Calculated properties

Within HSE06@PBE, a two-dimensional crystal of InGaS₂ [P3m1, No. 156] (3L) (remark: doubtful) is found to have an E_vac − E_VBM of 6.19 eV. A neutral Bi(Sb) center (site 3 of 3) in BiSbTe₃ [P1, No. 1] (30-atom supercell, elemental reference states) was studied in r²SCAN+D3(BJ) (remark: doubtful: it includes the strain energy of another functional's geometry), where its formation energy E_f equals -0.30 eV. Within DFT (PBE), a neutral V(Mg) center (site 2 of 2) in Mg₂GeSiN₄ [Pc, No. 7] (32-site supercell) is found to have a net magnetic moment of the simulation cell (spin only) of 2 Bohr magnetons and a largest local spin magnetic moment μ_spin of 0.300 Bohr magnetons. The (001) facet of HfTiO₄ [P2₁, No. 4] (t_film = 10.1 Å) was studied in DFT (PBEsol), where its γ_surf equals 2.56 J/m2. Within r²SCAN+rVV10, a P(Se) center in Mo₂S₂SeTe [P3m1, No. 156] (1 in every 4 substituted) (remark: doubtful: it includes the strain energy of another functional's geometry) is found to have a substitutional energy of 1.11 eV. Within DFT (PBE), a neutral W(Hf) center in HfZrW₄ [F4̄3m, No. 216] (24-atom supercell, elemental reference states) is found to have a formation energy E_f of 1.73 eV. The (100) facet of beta-tin-type InSb (t_film = 11.6 Å) was studied in DFT-LDA, where its near-Fermi-level density of states (DOS, window half-width ≈ 0.2 eV) equals 0.487 states/eV per atom. The (101̄0) facet of WN [P6₃mc, No. 186] (t_film = 10.0 Å) was studied in DFT (PBE), where its γ_surf equals 1.15 J/m2. Within MACE-MPA-0+D3(BJ) (machine-learned potential), zinc-blende HfC [F-43m] is found to have an atomic volume of 15.7 Å^3/atom. A neutral Al vacancy (next to 8 Al and 4 Ta) in Ta3Al5 [P4/mmm] (32-atom cell, Ta-rich) was studied in DFT-LDA (remark: doubtful: it includes the strain energy of another functional's geometry), where its formation energy E_f equals 1.28 eV. Within r²SCAN+D3(BJ), a neutral V(S) center (site 2 of 3) in ZrSnS₃Se [P3m1, No. 156] (24-site supercell) is found to have a mean outward relaxation of the nearest neighbours around the defect of 0.025 Å and a largest atomic shift in the host crystal of 0.673 Å. Within revPBE, a sheet of Sb2Te3 is found to have an electron affinity (EA) of 4.01 eV. Pb₂HfTiO₆ [P4mm, No. 99] was studied in SevenNet-l3i5 (machine-learned potential), where its enthalpy of formation equals -2.44 eV per atom. The (112̄0) facet of HgSnN₂ [P3m1, No. 156] (t_film = 3.5 Å) was studied in DFT-LDA (remark: doubtful), where its near-Fermi-level density of states (DOS, window half-width ≈ 0.2 eV) equals 0.216 states/eV per atom. Within PBE+D3(BJ), a two-dimensional crystal of In₂SeS [P3̄m1, No. 164] (3L) (remark: doubtful) is found to have an electron affinity (EA) of 4.87 eV. Within revPBE, the (100) facet of θ-Al₂O₃ [C2/m, No. 12] (t_film = 11.6 Å) (remark: doubtful: it includes the strain energy of another functional's geometry) is found to have a γ_surf of 0.46 J/m2. Experiment gives Al2O3 (phase not stated) a mean surface energy of 0.905 J/m² (face). The (100) surface of InGaAs2 [Pmn21] (16.5 Å film) was studied in DFT (PBEsol), where its γ_surf equals 0.49 J/m2. An As(Si) center (next to 3 Ge and 1 Si) in GeSi₂ [P3m1, No. 156] (1 in every 16 substituted) was studied in B3LYP (remark: doubtful), where its net magnetic moment of the simulation cell (spin only) equals 0.500 Bohr magnetons and its largest local spin magnetic moment μ_spin equals 0.006 Bohr magnetons. A two-dimensional crystal of AlOCl [Pmmn, No. 59] (layer count 1) was studied in r²SCAN+D3(BJ), where its E_vac − E_VBM equals 8.22 eV. Within PET-MAD-S 1.6 (machine-learned potential), the (100) surface of ZrCuSi2 [P4/nmm] (7.4 Å film) is found to have a γ_surf of 1.98 J/m2. The (0001) facet of hcp Co (t_film = 9.9 Å) was studied in DFT (PBE) (remark: doubtful: it includes the strain energy of another functional's geometry), where its γ_surf equals 2.15 J/m2. As measured, Co (β (HCP), P63/mmc) has a mean surface energy of 2.1 J/m². A sheet of Y2GeI2 [R-3m] (2 layers) was studied in DFT-LDA, where its electron affinity (EA) equals 4.67 eV. A two-dimensional crystal of 3R-MoS₂ (2L) was studied in HSE06@PBE (remark: doubtful), where its E_vac − E_VBM equals 5.53 eV. Measurements on MoS2 (2H monolayer, P63/mmc) find an ionisation energy of 6.02 eV (monolayer, UPS). D019 WCo₃ [P6₃/mmc, No. 194] was studied in DFT (PBEsol), where its near-Fermi-level density of states (DOS, window half-width ≈ 0.2 eV) equals 0.738 states/eV per atom, its spin polarization around the Fermi energy equals -7.02 % and its largest local spin magnetic moment μ_spin equals 0.319 Bohr magnetons. Ag₂BrCl [P4/mmm, No. 123] was studied in DFT-LDA, where its atomic volume equals 21.0 Å^3/atom. A slab model of the (101̄0) surface of AlAs (~14 Å thick, outermost As replaced by N) was studied in LAK, where its electron affinity (EA) equals 3.21 eV. Within DFT (PBEsol), the (010) surface of IrPtSi2 [Pmc21] (18.1 Å film) is found to have a ⟨d_NN⟩ of 2.393 Å, a slab thickness between the outermost nuclei of 16.85 Å and a shortest interatomic contact of 2.342 Å. Within PBE+D3(BJ), a two-dimensional crystal of SnPtS₄ [P2/m, No. 10] (2L) is found to have a computed E_gap of 1.25 eV. A Sn(Ga) center (site 1 of 3) in GaBN₂ [P3m1, No. 156] (1 in every 12 substituted) was studied in DFT (PBEsol), where its net magnetic moment of the simulation cell (spin only) equals 0.934 Bohr magnetons and its largest local spin magnetic moment μ_spin equals 0.179 Bohr magnetons. Zn₃CdAs₈ [C222, No. 21] was studied in PET-OMat-S (machine-learned potential), where its bulk modulus B_0 equals 38 GPa. Within HSE06 hybrid DFT, the (110) surface of zinc-blende GaSb [F-43m] (8.8 Å film) is found to have a computed E_gap of 1.08 eV. Experiment gives bulk GaSb (zincblende, F-43m) a band gap of 0.73 eV (300 K). Within DFT (PBEsol), a Pb(Ga) center (site 2 of 3) in GaAlAs₂ [P3m1, No. 156] (1 in every 9 substituted) (remark: doubtful) is found to have a net magnetic moment of the simulation cell (spin only) of 0.247 Bohr magnetons and a largest local spin magnetic moment μ_spin of 0.027 Bohr magnetons.